Simulation summary

Within PBEsol, Hf2Cr2AlC3 (P6_3/mmc) is found to have a volume of 12.0 Å³/atom. Within HSE06, CaIn2Te4 (I422) (under biaxial strain of -4.5% in the (001) plane) is found to have a volume of 31.8 Å³/atom. CaTiMnP2 (I-4m2) was studied in PBEsol, where its volume equals 16.1 Å³/atom. ScSeCl (Pmmn) was studied in rev-vdW-DF2, where its volume equals 24.6 Å³/atom. BaYBi (I4/mmm) was studied in r2SCAN, where its volume equals 37.9 Å³/atom. Within PBEsol, Ca2ZnTe3 (Immm) is found to have a volume of 28.6 Å³/atom. S2As2O9 (P2_1/c) (at a pressure of 1 GPa) was studied in MACE-MPA-0+D3(BJ) (machine-learned potential), where its volume equals 13.9 Å³/atom. Measurements on S2As2O9 (P21/c) at ambient pressure find a volume of 14.13 Å³/atom (diffraction). Within PBEsol, Ni2Co4Al3 (P-3m1) is found to have a volume of 11.2 Å³/atom. Within PET-MAD-S 1.6 (machine-learned potential), In6P4AsSb (P3m1) (under biaxial strain of -3% in the (0001) plane) is found to have a volume of 26.4 Å³/atom. GaMnRh2 (P4/mmm) was studied in PET-OMat-S (machine-learned potential), where its volume equals 13.9 Å³/atom. Within PBEsol, HgZn4SeTe4 (Cm) (at a pressure of 3 GPa) is found to have a volume of 26.5 Å³/atom. Within mBEEF, CaH2 (Fm-3m) (under biaxial strain of -0.5% in the (001) plane) is found to have a volume of 13.9 Å³/atom. In experiments on unstrained CaH2 (Pnma), the volume is 12.25 Å³/atom (150 K, diffraction).